First-principles data

crystal	space group	case	theory	result
WS₃ (tungsten trisulfide)	P2₁/m	-	r²SCAN+rVV10	computed band-gap energy 0.00 eV
MnFeGe4	P4/nbm	-	r2SCAN	site magnetic moment (max.) 3.19 Bohr magnetons; volume magnetization μ_0M 0.53 T; absolute spin polarisation at the Fermi level 5 %; magnetic energy difference ΔE = E_other − E_FM (lowest-energy other order) 50 meV per magnetic atom
GdBO₃ (gadolinium borate)	P2₁/c	-	r2SCAN	modulus of rigidity 50 GPa; Young's modulus (Y) 130 GPa
Sr₅Mn₅O₁₃	P4/m	gap: own, wavelength: 589, thickness: 500	r²SCAN+U with independent particles and r²SCAN+U's gap, where absorption reaches 1 per μm	optical absorption edge taken at α = 1 μm⁻¹ 1.07 eV
AuTaS₂	P6₃/mmc	-	r2SCAN	modulus of rigidity 53 GPa; Young's modulus (Y) 138 GPa
Nb₂Ru₃Si₂	R3m	-	r2SCAN	mass density 8.44 g/cc; cohesive energy (E_coh) 6.47 eV atom⁻¹
Bi₂AsS₂	C2/m	-	vdW-DF-cx	mass density 7.39 g/cc; formation energy with respect to competing phases 27 meV atom⁻¹
Ti₁₀Mo₃Al₇	R3̄m	-	PBE	net spin moment 0.00 μ_B/atom
Cu2ZrCl6	R-3	-	r2SCAN	net spin moment 0.00 μ_B/atom
Al₃AsP₂	P4₂/mmc	-	r2SCAN	mass density 2.30 g/cc; formation energy with respect to competing phases 206 meV atom⁻¹; cohesive energy (E_coh) 3.91 eV atom⁻¹
NaCuFe2Se4	I-4	-	r²SCAN+rVV10	ΔH_f -0.50 eV atom⁻¹
Mn₅Be₄Ga₃	P4/mmm	-	r²SCAN+rVV10	net spin moment 0.24 μ_B/atom
Bi2MnFeO6	Pm	-	r²SCAN+U+rVV10	site magnetic moment (max.) 3.79 Bohr magnetons; volume magnetization μ_0M 0.00 T; magnetic energy difference ΔE = E_other − E_FM (lowest-energy other order) -64 meV per magnetic atom
MnGeO₄	Cmmm	-	derived from a Pourbaix diagram (r²SCAN+U, with tabulated energies of ions and oxides)	maximum Pourbaix decomposition energy per Mn atom at pH 0 from 1.23 to 1.8 V 0.74 eV
SbBO₃	Pbcm	-	r²SCAN+rVV10	mass density 4.51 g/cc; cohesive energy (E_coh) 5.50 eV atom⁻¹
CrFeNi2	Pmma	double counting: fixed, kelvin: 600	PBEsol+DMFT at 600 K with a fixed double counting, paramagnetic	charge gap of the paramagnetic DMFT solution 0.0 eV; long-time local moment from DMFT 2.0 Bohr magnetons; instantaneous on-site magnetic moment m_inst (DMFT) 2.51 Bohr magnetons